Q: What does revPBE+D3 give for an atomically thin sheet of ordered InTe0.5Se0.5 in R3m (2-layer stack)?
A: The computed band gap is 0.84 eV.

Task: estimate the RPBE result for ordered Mg0.5Cd0.25Zn0.25S in P3m1.
Answer: direction-averaged hole mass mh (harmonic mean) 0.628 m0

Task: estimate the HSE06 result for wurtzite CdTe in P63mc.
Answer: computed band gap 1.44 eV
Measurements on CdTe (P63mc) find a band gap of 1.47 eV (film, UV-Vis absorption).

Task: estimate the GGA-PBEsol result for neutral antisite Co on the Al sublattice in cobalt(II) aluminate spinel (cell size N_atoms = 28).
Answer: M_tot per cell 0.001 μ_B and maximum site-projected spin moment 2.494 μ_B